Computed values

Compound & Space group & System & experimental value & Method & Remark & Result \\
\hline
tetragonal VMoC & I$\bar{4}$2d & on the lattice of TiVC & unstrained VMoC (hexagonal): band gap = 0 eV (a metal, no gap) & HSE12s & - & theoretical E$_{g}$ 0.00 eV \\
YSeI & Pmmn & -2% biaxial strain in the (001) plane & - & MACE-MPA-0+D3(BJ) (machine-learned potential) & - & frequency of the lowest Γ-point optical mode (negative values denote imaginary frequencies) 40.51 1/cm \\
CaYIr4 & F-43m & - & - & DFT-LDA & doubtful: it includes the strain energy of another functional's geometry & E$_{f}$ -0.63 eV atom⁻¹ \\
tetragonal rutile stannic oxide & - & at 10 GPa & SnO2 (P42/mnm) at ambient pressure: volume = 11.92 Å³/atom (diffraction) & DFT-LDA & - & average volume per atom 11.2 A^3/atom \\
rhombohedral TeSeO$_{6}$ & R$\bar{3}$ & 1 + 1 superlattice & - & DFT-LDA & - & theoretical E$_{g}$ 1.10 eV \\
rhombohedral CsN$_{3}$ (cesium azide) & R$\bar{3}$m & - & CsN3 (I4/mcm): formation enthalpy = -4.7 kcal/mol (298 K) & WC & - & E$_{f}$ -0.37 eV atom⁻¹ \\
CuAl2-type In$_{2}$Cu & I4/mcm & - & - & HSE & without LO-TO splitting & maximum zone-center phonon frequency (no LO-TO splitting) 168 1/cm \\
monoclinic BaAs$_{2}$Sb & C2/m & - & - & r²SCAN & - & average volume per atom 31.1 A^3/atom \\
rhombohedral VAg$_{3}$S$_{3}$Se & R3m & - & - & vdW-DF3-opt1 & - & E$_{f}$ -0.38 eV atom⁻¹ \\
rhombohedral ZnYPS & R$\bar{3}$m & - & - & r2SCAN+D3(BJ) & - & average volume per atom 21.6 A^3/atom \\
tetragonal indium monotelluride & - & - & formation enthalpy = -17.2 kcal/mol (298 K) & PET-OMAD-S (machine-learned potential) & - & E$_{f}$ -0.26 eV atom⁻¹ \\
CuRh2Pt & I-4m2 & - & - & SevenNet-l3i5 (machine-learned potential) & - & frequency of the lowest Γ-point optical mode (negative values denote imaginary frequencies) 107.3 1/cm \\
trigonal HfAgKF$_{6}$ & P312 & - & - & r²SCAN & - & average volume per atom 18.3 A^3/atom \\
rhombohedral Al$_{2}$InSc$_{2}$N$_{5}$ & R$\bar{3}$m & - & - & GGA-PBEsol & - & harmonic mean of the directional hole effective masses 0.614 m₀; arithmetic mean of the Voigt and Reuss shear moduli 148.7 GPa; polycrystalline Young's modulus (Hill) 364.3 GPa; elastic tensor component C$_{11}$ 434.4 GPa; elastic tensor component C$_{12}$ 127.7 GPa \\
tetragonal Ga$_{2}$MgSiN$_{4}$ & I$\bar{4}$2m & - & - & G0W0+BSE & - & n(589 nm) with excitonic effects 2.235 \\
monoclinic ordered Ta$_{0.5}$Nb$_{0.5}$W & C2/m & on the lattice of TaW2Mo & - & r2SCAN+rVV10+SOC & - & DOS within ~0.2 eV of E$_{F}$ 0.695 states/eV per atom; mean carrier speed at the Fermi energy 6.409 10⁵ m/s \\
triclinic GaAlAg$_{2}$S$_{2}$Te$_{2}$ & P1 & - & - & r²SCAN & - & average volume per atom 25.7 A^3/atom \\
tetragonal Ir$_{2}$LaGeSi & I4mm & - & - & GGA-PBEsol & - & frequency of the lowest Γ-point optical mode (negative values denote imaginary frequencies) 109.8 1/cm; phonon-limited basal-plane resistivity at room temperature 36.16 μΩ·cm; c-axis resistivity due to electron-phonon scattering at room temperature 12.44 μΩ·cm; electron-phonon coupling parameter 0.328; electronic mean free path at room temperature 9.144 nm \\
orthorhombic ZnRu$_{2}$Y$_{2}$ & Immm & - & - & r2SCAN+rVV10 & - & average volume per atom 19.6 A^3/atom \\
tetragonal ordered Ca$_{0.25}$Sr$_{0.75}$S & P4/mmm & - & - & DFT-LDA & - & B$_{0}$ 60 GPa \\
K4CdBi2 & R-3m & - & - & HSE & - & theoretical minimum direct band gap 0.920 eV \\
triclinic ordered ScTe$_{0.5}$Se$_{1.5}$ & P1 & - & - & GGA-PBEsol & - & E$_{f}$ -1.27 eV atom⁻¹ \\
CsRb2NbSe3Te & Cm & +3% uniaxial strain along [010] & - & DFT-LDA & - & average volume per atom 35.5 A^3/atom \\
ScTa3Zr2 & P-62m & on the lattice of ScHf3Zr2 & - & GGA-PBEsol & - & c-axis resistivity–mean free path product 9.705 10⁻¹⁶ Ω m² \\